Calculated properties

Cu3Au-type TiIr3 by r²SCAN => unit-cell parameter a 3.851 Å, mass per unit volume 18.16 g/cc, average nearest-neighbor distance ⟨d_NN⟩ 2.723 Å, min. Ti–1NN distance 2.723 Å, longest Ti–neighbour distance in the first coordination sphere 2.723 Å [experiment: a = 3.847 Å (L1_2)]
strontium calcium bromide (SrCaBr4) (space group P2/m, No. 10) by r²SCAN+D3(BJ) => unit-cell parameter a 6.241 Å, unit-cell parameter b 4.372 Å, unit-cell parameter c 7.613 Å, mass per unit volume 3.576 g/cc, average nearest-neighbor distance ⟨d_NN⟩ 2.931 Å, average distance from Br to its 3 nearest neighbors 2.976 Å
silver yttrium telluride (AgYTe2) (space group R3m, No. 160) by r²SCAN+D3(BJ) => unit-cell parameter a 4.732 Å, unit-cell parameter c 21.89 Å, mass per unit volume 5.306 g/cc, average nearest-neighbor distance ⟨d_NN⟩ 2.835 Å [experiment: AgYTe2 (trigonal, CuScS2 type, P3m1): density 6.6 g/cm³ (X-ray)]
wolframite-type ScTaO4 (space group P2/c, No. 13) by r²SCAN => unit-cell parameter a 4.807 Å, unit-cell parameter b 5.690 Å, unit-cell parameter c 5.111 Å, mass per unit volume 6.891 g/cc, average nearest-neighbor distance ⟨d_NN⟩ 1.952 Å, β angle of the conventional unit cell 91.42 degrees
strontium yttrium silver selenide (SrYAgSe3) (space group Cmcm, No. 63) by HSE06 => unit-cell parameter a 4.180 Å, unit-cell parameter b 13.81 Å, unit-cell parameter c 10.71 Å, mass per unit volume 5.597 g/cc, average nearest-neighbor distance ⟨d_NN⟩ 2.742 Å
indium gallium nitride (InGa5N6) (space group P31m, No. 157) by r²SCAN => unit-cell parameter a 5.619 Å, unit-cell parameter c 5.264 Å, mass per unit volume 6.316 g/cc, average nearest-neighbor distance ⟨d_NN⟩ 1.959 Å, average distance from Ga to its 4 nearest neighbors 1.954 Å
cubic spinel CdIn2O4, -2.4% biaxial strain in the (111) plane by HSE06 => unit-cell parameter a 9.109 Å, mass per unit volume 7.147 g/cc, average nearest-neighbor distance ⟨d_NN⟩ 2.164 Å, min. Cd–1NN distance 2.171 Å, longest Cd–neighbour distance in the first coordination sphere 2.190 Å, lattice strain Δd/d_0 of the (111) planes 2.075 % [experiment: unstrained CdIn2O4 (spinel, Fd-3m): a = 9.167 Å, density 6.92 g/cm³ (powder)]
CaTaN2 (space group R-3m) by PBEsol => unit-cell parameter a 3.143 Å, unit-cell parameter c 16.54 Å, mass per unit volume 8.766 g/cc, average nearest-neighbor distance ⟨d_NN⟩ 2.224 Å
In4BP4Sb (space group R3m, No. 160), at 3 GPa by r²SCAN => unit-cell parameter a 4.029 Å, unit-cell parameter c 50.56 Å, mass per unit volume 5.016 g/cc, average nearest-neighbor distance ⟨d_NN⟩ 2.434 Å
Ga4AlPAs4 (space group R3m, No. 160) by r²SCAN => unit-cell parameter a 3.979 Å, unit-cell parameter c 48.72 Å, mass per unit volume 4.746 g/cc, average nearest-neighbor distance ⟨d_NN⟩ 2.426 Å
CH2ClF (space group P2_1, No. 4) by HSE06+D3 => unit-cell parameter a 5.061 Å, mass per unit volume 1.631 g/cc, average nearest-neighbor distance ⟨d_NN⟩ 1.278 Å, β angle of the conventional unit cell 107.6 degrees, min. C–1NN distance 1.085 Å, longest C–neighbour distance in the first coordination sphere 1.086 Å [experiment: a = 6.768, b = 4.148, c = 5.021 Å (30 K, neutron powder diffraction, on the paper's own axes)]
AgCu5Sn2 intermetallic (space group Amm2, No. 38) by PBEsol => unit-cell parameter a 4.295 Å, unit-cell parameter b 5.691 Å, unit-cell parameter c 9.582 Å, mass per unit volume 9.403 g/cc, average nearest-neighbor distance ⟨d_NN⟩ 2.630 Å